According to MS2, rock-salt hafnium nitride (space group Fm-3m) (pressurized to 8 GPa) has a theoretical energy band gap of 0.00 eV. Experiment gives HfN (Fm-3m) at ambient pressure a band gap of 0 eV (a metal, no gap).
At the HSE06 hybrid DFT level, ordered Sn0.5Ge0.5O2 (space group Cmmm) shows a theoretical energy band gap of 2.02 eV.
According to DFT (PBEsol), CdPbS2 (space group P3m1) has a theoretical energy band gap of 1.07 eV.
According to PBE+D3(BJ), AgO2Sc (space group P4/mmm) has a theoretical energy band gap of 0.00 eV. Measurements on AgO2Sc (R-3m) find an optical gap of 3.8 eV (powder, diffuse reflectance).